{"compound": "intermetallic Ni2NbAl", "space_group": "Fm-3m, no. 225", "method": "r2SCAN+rVV10", "net magnetization [μB per atom]": 0.0}
{"compound": "orthorhombic germanium(II) sulfide", "space_group": "Pnma, no. 62", "method": "HSE06", "high-frequency dielectric constant": 9.20, "experiment": "electronic permittivity 14.8 (along c)"}
{"compound": "zirconium dodecaboride", "space_group": "Fm-3m, no. 225", "method": "r2SCAN", "ΔE_f [eV atom⁻¹]": -0.2}
{"compound": "CuSiO3·H2O dioptase", "method": "r2SCAN+rVV10", "lattice parameter a [Å]": 14.528, "c [Å]": 7.730, "experiment": "a = 14.61, c = 7.8 Å (dioptase (phenacite type))"}
{"compound": "delta-NaAsSe2", "method": "BEEF-vdW", "lattice parameter a [Å]": 5.978, "unit-cell parameter b [Å]": 24.880, "c [Å]": 12.177, "experiment": "a = 5.83, b = 24.27, c = 11.82 Å (diffraction, on the paper's own axes)"}
{"compound": "chalcopyrite copper gallium disulfide", "space_group": "I-42d, no. 122", "method": "r2SCAN+rVV10", "lattice parameter a [Å]": 5.298, "c [Å]": 10.475, "experiment": "a = 5.36, c = 10.49 Å (tetragonal)"}
{"compound": "hcp titanium", "method": "AM05", "modulus of elasticity in shear (isotropic) [GPa]": 47.3, "tensile modulus (isotropic) [GPa]": 125, "Poisson's ratio (polycrystalline average)": 0.324, "C11 [GPa]": 184, "C12 [GPa]": 87.8, "C13 [GPa]": 81.4, "experiment": "shear modulus 42 GPa (α (hcp), polycrystal, 298 K), Young's modulus 115.7 GPa (293 K), Poisson's ratio 0.321 (hcp), C11 162 GPa (hexagonal, single crystal, 298 K), C12 92 GPa (hcp, single crystal, 298 K), C13 68 GPa (hcp, 4 K)"}
{"compound": "intermetallic YAu2", "space_group": "I4/mmm, no. 139", "method": "PBE+D3", "V/N [Å3/atom]": 20}
{"compound": "sodium indium selenide (NaInSe2)", "space_group": "R-3m, no. 166", "method": "vdW-DF3-opt2", "V/N [Å3/atom]": 24, "experiment": "volume 23.79 Å³/atom (diffraction)"}
{"compound": "tetragonal barium molybdate(VI)", "method": "PBE+D3", "remark": "the highest polar mode's", "transverse optical phonon frequency at the Γ point [1/cm]": 795}
{"compound": "B27 titanium monosilicide", "method": "PET-OMat (a learned potential that was trained on PBE), at its own relaxed structure and not DFT's", "V/N [Å3/atom]": 15}
{"compound": "NiB", "space_group": "Cmcm", "method": "MACE-MPA-0 (a learned potential that was trained on PBE), at its own relaxed structure and not DFT's", "V/N [Å3/atom]": 8, "experiment": "volume 8.02 Å³/atom (diffraction)"}
{"compound": "scheelite-type NaIO4", "space_group": "I41/a", "method": "r2SCAN+rVV10", "ε_s": 8, "experiment": "static permittivity 6.3 (scheelite structure, polycrystal, 298 K)"}
{"compound": "bcc chromium metal", "method": "r2SCAN+D3", "bulk modulus B_0 [GPa]": 113, "experiment": "bulk modulus 160 GPa (298 K)"}
{"compound": "mcconnellite (copper(I) chromite)", "method": "r2SCAN+D4", "V/N [Å3/atom]": 11, "experiment": "volume 10.91 Å³/atom (diffraction)"}
{"compound": "L21 Ni2MnIn", "method": "BLYP", "ΔE_f [eV atom⁻¹]": 0.0, "experiment": "formation enthalpy -98 kJ/mol, or -0.254 eV per atom (give or take 0.021, by direct reaction calorimetry)"}
{"compound": "hexagonal yttrium indate", "space_group": "P63cm, no. 185", "method": "PBE", "remark": "of the electrons alone, at long wavelengths", "optical index n": 2.11, "birefringence": 0.0471}
{"compound": "Mn5Si3-type Y5Si3", "method": "r2SCAN+rVV10", "V/N [Å3/atom]": 25}
{"compound": "bismuth zinc oxyborate", "space_group": "Pba2, no. 32", "method": "optB88-vdW", "modulus of elasticity in shear (isotropic) [GPa]": 46.2, "tensile modulus (isotropic) [GPa]": 120, "Poisson's ratio (polycrystalline average)": 0.303, "C11 [GPa]": 169, "C12 [GPa]": 68.2, "C13 [GPa]": 69.2}
{"compound": "ZrS3", "space_group": "P21/m", "method": "LDA", "lattice parameter a [Å]": 5.017, "unit-cell parameter b [Å]": 3.576, "c [Å]": 8.813, "β [degrees]": 97.10, "experiment": "a = 5.111, b = 3.618, c = 8.973 Å (powder XRD at room temperature, on the paper's own axes)"}
{"compound": "intermetallic CePt", "space_group": "Cmcm, no. 63", "method": "HSEsol", "V/N [Å3/atom]": 24, "experiment": "volume 23.78 Å³/atom (diffraction)"}
{"compound": "cesium yttrium cadmium selenide (CsYCdSe3)", "space_group": "Cmcm, no. 63", "method": "vdW-DF3-opt2", "lattice parameter a [Å]": 4.241, "unit-cell parameter b [Å]": 15.768, "c [Å]": 11.042, "experiment": "a = 4.239, b = 15.819, c = 11.064 Å (153 K, diffraction, on the paper's own axes)"}
{"compound": "hcp scandium", "space_group": "P63/mmc, no. 194", "method": "LDA", "site-resolved spin magnetic moment of Sc [Bohr magnetons]": 0.00}
{"compound": "ZnMn2O4", "space_group": "I41/amd", "method": "r2SCAN0", "calculated minimum vertical gap between the valence and conduction bands [eV]": 4.20, "experiment": "band gap 1.7 eV (spinel, p-type)"}
{"compound": "orthorhombic potassium tetrathioantimonate", "method": "r2SCANh", "lattice parameter a [Å]": 10.716, "unit-cell parameter b [Å]": 11.374, "c [Å]": 7.713, "experiment": "a = 10.731, b = 11.279, c = 7.709 Å (powder, 295 K, synchrotron X-ray diffraction, on the paper's own axes)"}
{"compound": "platinum manganese", "space_group": "P4/mmm, no. 123", "method": "PBE", "lattice parameter a [Å]": 2.806, "c [Å]": 3.719, "experiment": "a = 2.827 Å (β1, primitive tetragonal, 50 at.% Pt, c/a = 1.298, X-ray diffraction)"}
{"compound": "zirconium tin carbide MAX phase", "method": "HSE06+D3", "lattice parameter a [Å]": 3.297, "c [Å]": 14.530, "experiment": "a = 3.358, c = 14.57 Å (211 MAX phase)"}
{"compound": "B1 ferrous oxide", "method": "vdW-DF3-opt2", "ΔE_f [eV atom⁻¹]": -1.0, "experiment": "formation enthalpy -272 kJ/mol"}
{"compound": "CsCl-type caesium bromide", "method": "optB88-vdW", "bulk modulus B_0 [GPa]": 17, "experiment": "bulk modulus 15.93 GPa (cesium chloride, single crystal, from stiffness constants)"}
{"compound": "diplatinum silicide", "space_group": "I4/mmm, no. 139", "method": "HSEsol", "lattice parameter a [Å]": 3.920, "c [Å]": 5.861, "experiment": "a = 3.933, c = 5.91 Å (tetragonal)"}
{"compound": "tungsten oxide (W10O29)", "space_group": "P2/m, no. 10", "method": "LAK", "site-resolved spin magnetic moment of W [Bohr magnetons]": 0.00}
{"compound": "rubidium copper zirconium sulfide (RbCuZrS3)", "space_group": "Cmcm, no. 63", "method": "MS2", "ΔE_f [eV atom⁻¹]": -1.4}